First-principles data

NaAuC2N2 in R-3 (at 5 GPa) was studied in r2SCAN, where its volume equals 15 Å³/atom. RuNiAl2 in P4/mmm was studied in vdW-DF-cx, where its volume equals 13 Å³/atom. GeZr$_{2}$O$_{6}$ in #5 was studied in mBJ, where its mean electron effective mass equals 1.44 m_e. Within RPBE, RbW$_{2}$O$_{6}$ in #227 (remark: doubtful: the average over energy may be far from the value at the Fermi level itself, and can even change the other way) is found to have a density of states within about 0.4 eV of the Fermi level of 0.504 states/eV per atom. Within GW (G0W0@PBE), chloromagnesite (magnesium chloride) (+1.2% biaxial strain parallel to (0001)) is found to have a theoretical band gap of 8.0 eV. In experiments on unstrained MgCl2 (R-3m), the band gap is 7.5 eV (estimated from Cl K X-ray emission and absorption spectra). Ni in Fm-3m (no spin) was studied in PBE (remark: doubtful: the average over energy may be far from the value at the Fermi level itself, and can even change the other way), where its density of states within about 0.4 eV of the Fermi level equals 2.182 states/eV per atom. Within HSE06, a two-dimensional (2D) nanosheet of Sc$_{2}$Ge$_{2}$Se$_{5}$ is found to have an ionization energy of 5.8 eV. wurtzite gallium arsenide in #186 was studied in HSE06, where its theoretical smallest direct gap equals 1.407 eV. Measurements on GaAs (zincblende, F-43m) find a band gap of 1.42 eV (300 K, spectroscopic ellipsometry). La$_{3}$YFe$_{4}$O$_{12}$ in #229 (at the lattice parameters of La$_{3}$YAl$_{4}$O$_{12}$) was studied in PBEsol, where its density of states within about 0.4 eV of the Fermi level equals 0.468 states/eV per atom, its spin polarisation near the Fermi level equals -65.99 % and its largest spin moment on one atom equals 2.174 μB. Within LDA, GaSnB$_{2}$ in #166 (P = 7.5 GPa) is found to have a volume of 12 Å³/atom. Sn2HfTiO6 in Amm2 was studied in MACE-MPA-0 (machine-learned potential) (remark: without LO-TO splitting), where its highest zone-center phonon frequency equals 646 cm-1. Within PBEsol, PbHgS$_{2}$ in #166 (at the lattice parameters of CdHgS$_{2}$) is found to have a theoretical band gap of 0.0 eV. Within r2SCAN, MoAu$_{7}$ in #229 is found to have a net magnetic moment of 0.5 μB/atom. Within r2SCAN+rVV10, AgNO$_{3}$ (silver nitrate) in #167 is found to have a density of states within about 0.2 eV of the Fermi level of 1.043 states/eV per atom. Within PBE, PbSnO$_{3}$ (lead metastannate) in #155 is found to have a formation energy of -1.3 eV/atom. Within PBEsol, Ge2Sb2Te5 in Cm (+3.6% biaxial strain in the (100) plane) is found to have a mean in-plane stress, positive in tension of 2.744 GPa. Within PBE, Ruddlesden–Popper Li$_{2}$SrTa$_{2}$O$_{7}$ in #139 (-1.2% biaxial strain parallel to (001)) is found to have an energy relative to the unstrained cell of 3.918 meV/atom and a mean in-plane stress, positive in tension of -4.343 GPa. KLaZr$_{2}$Se$_{6}$ in #123 was studied in PBE, where its theoretical band gap equals 0.0 eV. HfZr$_{3}$O$_{8}$ in #25 (+2% biaxial strain parallel to (001)) was studied in PBE, where its energy relative to the unstrained cell equals 15.00 meV/atom and its mean in-plane stress, positive in tension equals 10.28 GPa. Within PET-MAD-S 1.6 (machine-learned potential), B2 cobalt aluminide (under uniaxial strain of +0.75% in the [001] direction) is found to have an energy relative to the unstrained cell of 0.506 meV/atom and a uniaxial stress, positive in tension of 1.992 GPa. Within r2SCAN, Na$_{2}$PtI$_{6}$ in #225 is found to have a density of 4.823 g/cm³, a mean distance to the nearest neighbour of 2.959 Å, a lattice constant a of 11.13 Å and a mean distance from the Na site to its 12 nearest neighbours of 3.938 Å. Within r2SCAN, KAgBr$_{2}$ in #164 (P = 1 GPa) is found to have a lattice constant a of 4.239 Å, a lattice constant c of 7.288 Å, a density of 4.490 g/cm³, a mean distance to the nearest neighbour of 2.981 Å, a shortest distance from K to its first shell of neighbours of 3.213 Å and a longest distance from K to its first shell of neighbours of 3.644 Å. Within PET-OMAD-S (machine-learned potential), WPtS2Se2 in P2/m (remark: doubtful: it includes the strain energy of another functional's geometry) is found to have a formation energy of -0.3 eV/atom. rutile (titanium dioxide) was studied in PBE0, where its theoretical band gap equals 4.0 eV. As measured, it has a band gap of 3.0 eV (rutile). Within PBE, Ga$_{5}$AlN$_{6}$ in #156 (-1.2% biaxial strain parallel to (0001)) is found to have an energy relative to the unstrained cell of 4.301 meV/atom and a mean in-plane stress, positive in tension of -5.011 GPa. Within PBEsol, ZrHf$_{2}$TiO$_{8}$ in #21 is found to have a theoretical band gap of 2.9 eV. Within SevenNet-0+D3(BJ) (machine-learned potential), PbTaSbO$_{6}$ in #216 (remark: without LO-TO splitting) is found to have a highest zone-center phonon frequency of 882 cm-1. Within HSE06, wurtzite InAs in P63mc (-3% biaxial strain in the (0001) plane, other dimensions held) is found to have a theoretical smallest direct gap of 0.723 eV. When InAs (wurtzite, P63mc) is measured, the band gap is 0.48 eV (nanostructure, 10 K, polarized photocurrent spectroscopy). Within LAK, Sc$_{2}$In$_{2}$AlN$_{5}$ in #160 (+1.6% biaxial strain parallel to (0001)) is found to have a theoretical band gap of 1.7 eV. Within SevenNet-l3i5 (machine-learned potential), Al$_{5}$As$_{2}$Sb$_{3}$ in #119 (+1% biaxial strain parallel to (001)) is found to have a volume of 28 Å³/atom. YLuO$_{3}$ in #156 was studied in AM05, where its mean electron effective mass equals 0.79 m_e. LiNbO3-type magnesium titanate was studied in PBEsol, where its mean electron effective mass equals 1.79 m_e.